With vdW-DF2, we obtain for InTi₄NiSe₈ (#216) (on the lattice of InCr4NiSe8) a net magnetization of 0.2 Bohr magnetons per atom. With PET-OMAD-S (machine-learned potential), we obtain for YLuBi (#129) (remark: without LO-TO splitting) a highest Γ-point phonon frequency of 142 cm^-1. Calculations on In₂MnZnF₆ (#225) (-2% uniaxial strain along [110]) with PBEsol+U yield a maximum site-projected spin moment of 4.233 Bohr magnetons, a ΔE vs. the undeformed cell of 1.178 meV per atom and a uniaxial stress (tension positive) of -1.237 GPa. Calculations on Ga₂AlBN₄ (#187) with r2SCAN yield a crystal density of 4.838 g/cc, a ⟨dNN⟩ of 1.822 Å, a cell parameter a of 3.156 Å, a length of lattice vector c of 9.281 Å and a Ga-site bond length averaged over the 5 nearest neighbours of 2.021 Å. Calculations on H-type lanthanum pyrosilicate (#2) (+0.8% uniaxial strain along [010]) with HSE06 yield a calculated bandgap energy of 6.8 eV. Calculations on PdCo2PtGe2 (Amm2) with optB86b-vdW yield a net magnetization of 0.0 Bohr magnetons per atom. With SevenNet-l3i5 (machine-learned potential), we obtain for Al₅Ga₃As₈ (#25) an E_form of -0.4 eV atom⁻¹. With HSE06, we obtain for Ta₂Ti₂S₆TeSe (#8) a cell volume per atom of 23 Å³ per atom. With r2SCAN, we obtain for ScGaNb2O8 (P-1) (+4.5% biaxial strain in the (010) plane) a cell parameter a of 4.937 Å, a cell parameter along the b axis of 5.419 Å, a length of lattice vector c of 10.50 Å, a crystal density of 5.064 g/cc, a ⟨dNN⟩ of 1.962 Å and a shortest center-to-vertex distance in the Ga coordination polyhedron of 2.003 Å. Experimentally, C18H12N2S2 (C2) has a volume of 11.02 Å³/atom (100 K, diffraction). With MACE-MPA-0+D3(BJ) (machine-learned potential), we obtain for C₁₈H₁₂N₂S₂ (#5) a cell volume per atom of 11 Å³ per atom. Calculations on C₅FeO₅ (#15) with LDA yield an effective mass of electrons of 3.93 m_e. Experimentally, unstrained PbO2 (P42/mnm) has a volume of 13.88 Å³/atom (diffraction). With LDA, we obtain for pyrite-type plumbic oxide (#205) (+4.5% uniaxial strain along [001]) a cell volume per atom of 13 Å³ per atom. When CuTlSe2 (I-42d) is measured, the formation enthalpy is -97.2 kJ/mol (298 K, EMF). Calculations on CuTlSe2 (P-4m2) with MACE-MPA-0 (machine-learned potential) yield an E_form of -0.2 eV atom⁻¹. Calculations on C5H7N11O6 (P-1) (at 0.5 GPa) with HSE06+D3(BJ) (remark: doubtful) yield an effective mass of electrons of 3.97 m_e. Calculations on HfNiGe (#62) with MS-PBEl (remark: doubtful: it includes the strain energy of another functional's geometry) yield an E_form of -0.8 eV atom⁻¹. With HSE06, we obtain for Ru₄PtNi (#156) an E_form of 0.1 eV atom⁻¹. Calculations on BaSrPdAg₃Ga₄ (#24) (+1.5% uniaxial strain along [001]) with r2SCAN yield a calculated bandgap energy of 0.0 eV. Calculations on K₃Rb₃H₄F₂ (#5) with vdW-DF2 yield a cell volume per atom of 24 Å³ per atom. Calculations on MnNi₂Al₅ (#139) with PBEsol yield a cell volume per atom of 13 Å³ per atom. Calculations on Hf₃GeN (#63) (-1.6% biaxial strain in the (100) plane) with r2SCAN yield a cell parameter a of 3.475 Å, a cell parameter along the b axis of 10.85 Å, a length of lattice vector c of 8.354 Å, a crystal density of 13.12 g/cc, a ⟨dNN⟩ of 2.326 Å and a shortest center-to-vertex distance in the N coordination polyhedron of 2.182 Å. Calculations on InGaS₂ (#156) (on the lattice of InGaSe2) with HSE06+D3 yield an elastic constant C33 of 6.18 GPa, an elastic constant C44 of 3.55 GPa and a Poisson's ratio (Voigt–Reuss–Hill average) of 0.127. Measurements on unstrained ZrB2 (P6/mmm) find a = 3.169, c = 3.53 Å and a density of 6.11 g/cm³ (theoretical density). With r2SCAN, we obtain for AlB2-type ZrB2 (P6/mmm) (-2% uniaxial strain along [1-100]) a cell parameter a of 3.120 Å, a length of lattice vector c of 3.571 Å, a crystal density of 6.159 g/cc, a ⟨dNN⟩ of 2.037 Å, a shortest center-to-vertex distance in the B coordination polyhedron of 1.789 Å and a maximum distance from B to its first-shell neighbors of 1.822 Å. Calculations on PdCo₃ (#187) with PBEsol yield a net magnetization of 1.3 Bohr magnetons per atom. Calculations on Mg3YTe4 (Cmmm) with r2SCAN yield a reflectance at 589 nm of 18.54 %, an index of refraction at 589 nm of 2.491, a k (589 nm) of 0.213, an index of refraction at 193 nm of 1.413 and a k (193 nm) of 2.389.